DFT results

The (10-10) facet of Hf₃Au₂CuAl₃ [P-62m, no. 189] (slab thickness = 17.5 Å) was studied in DFT-HSE06, where its computed band-gap energy equals 0.00 eV.
Within DFT-HSE06, Sc3CoAu2 [P4/mmm] is found to have a density of electronic states g(E) within roughly 0.4 eV on either side of the Fermi level of 0.449 states/eV per atom, a DOS spin polarization near EF of 5.20 % and a largest local spin magnetic moment μ_spin of 1.641 μ_B.
The (110) surface of SrNiIn4 [Cmcm] (12.9 Å film) was studied in r2SCAN+rVV10, where its surface energy γ equals 1.00 J/m^2.
Within TM, P at the S position (site 2 of 5) in a sheet of ZrSn₄S₁₀ (1 of 20 replaced) (remark: doubtful) is found to have an ionization potential of 6.34 eV.
In at the Cd position (site 3 of 4) in ordered Mg₀.₁₂₅Cd₀.₅Zn₀.₃₇₅S [Pm, no. 6] (1 of 8 replaced) was studied in DFT-HSE06, where its computed largest gap near EF equals 1.956 eV and its computed energy separation between the highest filled and lowest empty states equals 0.000 eV.
tetragonal PbTiO3 [P4mm] was studied in DFT-r2SCAN, where its elastic tensor component C44 equals 59.04 GPa, its isotropic Poisson ratio (VRH) equals 0.251, its polycrystalline longitudinal sound velocity equals 4.046 km/s, its isotropic aggregate VS equals 2.333 km/s and its Debye temperature ΘD from the average sound velocity equals 327.7 K. Experiment gives it a C44 of 69 GPa (tetragonal), a Poisson's ratio of 0.2 (tetragonal perovskite) and a Debye temperature of 337 K (polycrystal, calorimetric, specific heat).
Within MACE-MPA-0 (machine-learned potential), the (11-20) facet of La₃P₂S [P-3m1, no. 164] (slab thickness = 8.4 Å) is found to have a surface energy γ of 1.11 J/m^2.
Within DFT-HSE06, a neutral vacancy on the Mg sublattice in Mg₂Pt₆B [Fm-3m, no. 225] (36-atom cell, chemical potentials of the pure elements) (remark: doubtful: it includes the strain energy of another functional's geometry) is found to have a defect formation enthalpy ΔHf of 4.13 eV.
Within DFT-r2SCAN, Sb at the Si position in La₄SiAs₂Se [P2/m, no. 10] (1 of 4 replaced) is found to have a substitutional energy of -1.73 eV.
The (100) facet of Nb₄Ru [C2/m, no. 12] (slab thickness = 12.9 Å) was studied in HSE03+SOC (remark: doubtful: it includes the strain energy of another functional's geometry), where its surface energy γ equals 3.04 J/m^2.
Sb at the Ge position in Ag₂FeGeSe₄ [Pm, no. 6] (1 of 4 replaced) was studied in DFT (LDA) (remark: doubtful: it includes the strain energy of another functional's geometry), where its substitutional energy equals 0.46 eV.
Within PBEsol+D3(BJ), the (001) facet of SrMgSn [Pnma, no. 62] (slab thickness = 13.1 Å) is found to have an E_vac − E_CBM of 1.58 eV.